First-principles data

Within r2SCAN meta-GGA, rhombohedral ScCu3S4 (R3m, #160) is found to have a V/N of 17.3 Å³ per atom.
hexagonal Ir3TmB4 (P63/m, #176) was studied in DFT (PBE), where its V/N equals 11.3 Å³ per atom.
Within r2SCAN meta-GGA, cubic SnLi7 (Pm-3, #200) is found to have a V/N of 19.3 Å³ per atom.
K2PtO2 (Immm) was studied in r2SCAN meta-GGA, where its V/N equals 16.4 Å³ per atom.
Within DFT (PBE), rhombohedral ZrBaCl6 (R-3, #148) is found to have a V/N of 33.1 Å³ per atom.
CuFeO(OH)2F (Cc) was studied in r2SCAN+rVV10, where its V/N equals 8.4 Å³ per atom.
orthorhombic TlAuSb (Pnma, #62) was studied in r2SCAN meta-GGA, where its V/N equals 26.7 Å³ per atom.
Within r2SCAN meta-GGA, tetragonal Ag2CsP4 (I4/mmm, #139) is found to have a V/N of 23.3 Å³ per atom.
Within r2SCAN meta-GGA, RbErZnO3 (P63/mmc) is found to have a V/N of 16.6 Å³ per atom.
Within DFT (PBE), hexagonal Tl3Ho5 (P63/mcm, #193) is found to have a V/N of 28.9 Å³ per atom.
Within r2SCAN meta-GGA, monoclinic Ir2Na4K2O7 (C2/m, #12) is found to have a V/N of 16.2 Å³ per atom.
Within r2SCAN meta-GGA, rock-salt HgTe (Fm-3m, #225) is found to have a V/N of 28.2 Å³ per atom. Experiment gives HgTe (F-43m) a volume of 34.01 Å³/atom (diffraction).
Within r2SCAN+rVV10, monoclinic SnLu2Te4 (P2/c, #13) is found to have a V/N of 32.4 Å³ per atom.
Within r2SCAN+D4, orthorhombic LaTeI (Pmmn, #59) is found to have a V/N of 43.9 Å³ per atom.
Within HSE06 hybrid DFT, triclinic Ta2Sr3Ba3O11 (P1, #1) is found to have a V/N of 16.9 Å³ per atom.
Within r2SCAN meta-GGA, Li8Sb2O8(O2) (P-1) is found to have a V/N of 9.5 Å³ per atom.